GGA-PBEsol run on intermetallic Li₂Ag (P6/mmm, hexagonal), (112̄0) face finished: WF = 3.40 eV
PBEsol, for the best-conducting or the mean polarisation run on Sc₁₇CO₆N₁₀ (C2/m, monoclinic), wavelength: 555, thickness: 200 (remark: above a zero of ε1 at 1.76 eV that is too damped to count) finished: lowest plasmon resonance energy (max-conductivity or avg. polarization) = 13.18 eV
r²SCAN run on Na₅Nd₄Ge₄O₁₆F (I4̄, tetragonal) finished: shear modulus μ = 40 GPa, elastic modulus = 104 GPa
a calculation of the electrons' pair interaction (RPA screening on LDA's bands) run on Zr7N6H2 (R-3m) finished: screened Coulomb interaction parameter μ = 0.20
r²SCAN run on CsInHf₇O₁₆ (cesium indium hafnium oxide) (P1, triclinic), (101) face finished: surface energy γ = 0.97 J m-2
LDA run on Zr₆TiN₆H₂ (R3̄m, rhombohedral) finished: spin-fluctuation repulsion μ_s = 0.07
Boltzmann equation in r2SCAN run on orthorhombic gadolinium aluminate (remark: without scattering by spins) finished: ratio of κ_L in the most conductive direction to that in the least conductive at room temperature (Boltzmann transport, r²SCAN) = 1.28, smallest principal value of the lattice thermal conductivity tensor at room temperature from the Boltzmann transport equation with r²SCAN = 8.64 W/(m·K), BTE-calculated mean phonon thermal conductivity κ_ph at room temperature using the r²SCAN functional = 9.90 W/(m·K)
r²SCAN run on Mn2GaCr3Se8 (R-3m), (0001) surface finished: surface energy γ = 0.55 J m-2
r²SCAN run on HfCuSn (P63mc) finished: compression modulus = 115 GPa
r²SCAN run on intermetallic Fe₃Zn (Fm3̄m, cubic), (311) face finished: surface energy γ = 2.13 J m-2
r²SCAN run on Ho3MgBi5 (P63/mcm) finished: compression modulus = 60 GPa
r²SCAN run on Y2Ag7O2Br7Cl2 (I4/mmm) finished: density = 5.85 g/cc, signed distance to the hull of all other phases (positive above) = 42 meV/atom, atomization energy per atom = 3.61 eV/atom
r2SCAN+rVV10 run on ordered Hg₀.₅Cd₁.₅AsBr (P2/m, monoclinic) finished: formation energy per atom = -0.45 eV/atom
r2SCAN+rVV10 run on SnNbS₂ (tin niobium sulfide) (P6₃/mmc, hexagonal) finished: compression modulus = 82 GPa
HSE run on Gd4Al4O11 (Pm) finished: theoretical energy band gap = 2.41 eV
HSE run on Ag₃TaSe₄ (silver tantalum selenide) (P4̄3m, cubic) finished: theoretical energy band gap = 2.43 eV
vdW-DF-cx run on Cu₃Pd₂Au₄Te₁₂ (copper palladium gold telluride) (P3̄1m, trigonal) finished: formation energy per atom = -0.08 eV/atom
rev-vdW-DF2 run on ZrHI₃ (Ima2, orthorhombic) finished: average volume per atom = 33.2 Å^3/atom
r2SCAN+U run on Co₂FeAu₃O₆ (cobalt iron gold oxide) (C2/m, monoclinic) finished: density = 10.39 g/cc, signed distance to the hull of all other phases (positive above) = 20 meV/atom
HSE run on GaS (gallium(II) sulfide) (R3̄m, rhombohedral) finished: theoretical E_g (direct) = 2.58 eV, theoretical band gap in the presence of spin-orbit coupling = 2.41 eV; vs expt.: GaS (3-layer polytype, R-3m): band gap = 2.55 eV (film, room-temperature photoluminescence)
r2SCAN+rVV10 run on TeS₄O₁₄ (P2₁/c, monoclinic) finished: theoretical energy band gap = 4.09 eV
Boltzmann equation in PET-OMat, on a structure that the potential relaxed and DFT didn't run on BaSr4Co2N4 (P4/ncc), temperature: 300 finished: average lattice thermal conductivity at room temperature from the Boltzmann transport equation with a machine-learned potential = 2.25 W/(m·K), largest principal value of the lattice thermal conductivity tensor at room temperature (machine learning interatomic potential, phonon BTE) = 2.27 W/(m·K), MLIP-BTE phonon thermal conductivity at room temperature, minimised over all directions = 2.22 W/(m·K), anisotropy factor κ_lat(max)/κ_lat(min) at room temperature from the BTE with MLIP force constants = 1.02, orientation-averaged phonon thermal conductivity at room temperature excluding phonon-isotope scattering (BTE with MLIP force constants) = 2.26 W/(m·K), mean ratio of phonon linewidth to phonon frequency at room temperature from the Boltzmann equation with MLIP force constants = 3.01 %
r2SCAN+rVV10 run on CF4 (I-43m), (310) surface finished: surface energy γ = 0.06 J m-2
r²SCAN run on β-Ti₃Au (Pm3̄n, cubic) finished: formation energy per atom = -0.39 eV/atom
r2SCAN+rVV10 run on SbTe₅ (P2/m, monoclinic), (102̄) face finished: WF = 4.90 eV
HSE run on SrBr₂ (strontium bromide) (Pbca, orthorhombic) finished: theoretical E_g (direct) = 5.72 eV
HSE run on Ca₂Ge₃O₈ (R3̄m, rhombohedral) finished: net magnetic moment μ = 0.00 μB/atom
r²SCAN run on Ta2NbB2 (Cmmm) finished: formation energy per atom = -0.73 eV/atom
r²SCAN run on intermetallic W₂Tc₃Al (P4/mmm, tetragonal) finished: shear modulus μ = 145 GPa, elastic modulus = 369 GPa
the bands' velocities (r2SCAN, with PBEsol's spin-orbit correction) run on intermetallic PtCu₃ (Pm3̄m, cubic), spin-orbit: if heavy finished: ω_p (r2SCAN + SOC correction, if any) = 6.46 eV
the bands' velocities (r2SCAN, with PBEsol's spin-orbit correction) run on CaZnBi2 (I4/mmm) finished: ω_p (r2SCAN + SOC correction, if any) = 2.22 eV
HSE run on AgBe3AlO5 (P-3m1) finished: theoretical energy band gap = 3.18 eV